First-principles data

PET-MAD-S 1.6 (machine-learned potential) run on In2Al4NAs5 (No. 156) finished: bulk modulus = 72 GPa
PBEsol run on InSbTe3, sheet finished: lattice constant a = 4.240 Å, mean distance to the nearest neighbour = 2.960 Å, height between the outermost atoms = 7.067 Å
revPBE+D3(BJ) run on Cu2ZnSnS4 (I-42m), +1.6% uniaxial strain along [001], other dimensions held (remark: doubtful: the gap is so narrow that the bands may be crossed or inverted) finished: calculated band gap = 0.13 eV
PBE run on CaOsO2Te (No. 123) finished: density of states within about 0.2 eV of the Fermi level = 0.474 states/eV per atom, spin polarisation near the Fermi level = 4.04 %, largest spin moment on one atom = 0.072 μB
Stillinger-Weber (force field) run on CdHg3Te4 (P-4m2), +4.5% shear strain between [100] and [001] (remark: without LO-TO splitting) finished: highest zone-center phonon frequency = 192 cm⁻¹
MACE-MPA-0 (machine-learned potential) run on BAlNAs (No. 26) finished: lowest optical phonon at the zone centre (negative if imaginary) = 105.2 cm⁻¹
rVV10 run on GeBiGa3Te7 (P3m1) finished: calculated band gap = 0.00 eV
PBEsol run on CuInAsCl (No. 24), under biaxial strain of +1.2% in the (001) plane finished: volume = 24.2 Å³ per atom
MACE-MPA-0 (machine-learned potential) run on Pb4SSeTe2 (P2/m) finished: bulk modulus = 42 GPa
PBEsol run on Mg3Cd4SeTe6 (No. 8), ε_biax = +2% in the (001) plane, all other strains zero (remark: doubtful) finished: energy relative to the unstrained cell = 6.526 meV/atom
PBEsol run on SnGeSe2 (Cm) finished: formation energy = -0.34 eV per atom
PBE0@PBE run on ordered Ga1.5Al0.5O3 (No. 8), at 3 GPa finished: calculated band gap = 5.36 eV [measured: Ga1.5Al0.5O3 (alloy, monoclinic beta, C2/m): band gap 5.15 eV (film, XPS energy loss onset)]
PBEsol run on SrCaAsBr (No. 25), with the lattice vectors of SrCaAsI (remark: without LO-TO splitting) finished: highest zone-center phonon frequency = 217 cm⁻¹
MACE-MPA-0 (machine-learned potential) run on tetragonal perovskite RbTaO3 (P4mm) finished: lowest optical phonon at the zone centre (negative if imaginary) = -26.98 cm⁻¹
PET-OMat-S (machine-learned potential) run on cubic STO (No. 221), under biaxial strain of +1.6% in the (001) plane finished: volume = 12.5 Å³ per atom [measured: unstrained SrTiO3 (Pm-3m): volume 11.91 Å³/atom (diffraction)]
PBEsol run on LiTl3Ga3Bi (No. 99), under +2.4% shear between [110] and [001] finished: mean distance to the nearest neighbour = 2.931 Å, shortest distance from Bi to its first shell of neighbours = 3.016 Å, longest distance from Bi to its first shell of neighbours = 3.722 Å
CHGNet 0.3.0 (machine-learned potential) run on In5GaAl2N8 (No. 8) finished: volume = 13.9 Å³ per atom
PBE run on HfVN2 (No. 187), with the lattice vectors of HfTaN2 finished: mean distance to the nearest neighbour = 2.218 Å, mean distance from the V site to its 6 nearest neighbours = 2.189 Å
PBE run on GaAlPSb (P3m1) finished: density = 4.096 g/cm³, mean distance to the nearest neighbour = 2.485 Å, lattice constant a = 4.139 Å, lattice constant c = 13.63 Å, mean distance from the P site to its 4 nearest neighbours = 2.466 Å
SevenNet-l3i5+D3(BJ) (machine-learned potential) run on Al2AsPO8 (No. 16) finished: volume = 14.7 Å³ per atom
LDA run on ScB7N8 (No. 35) finished: calculated smallest direct gap = 2.174 eV
PET-OMAD-S (machine-learned potential) run on Be2RuPt (No. 123), under +2.4% shear between [100] and [001] (remark: without LO-TO splitting) finished: highest zone-center phonon frequency = 508 cm⁻¹
PBEsol run on AgAu3O2 (No. 166), under biaxial strain of -0.75% in the (0001) plane (remark: without LO-TO splitting) finished: highest zone-center phonon frequency = 559 cm⁻¹
HSEsol run on SbAsTa2O8 (No. 1) finished: calculated band gap = 3.42 eV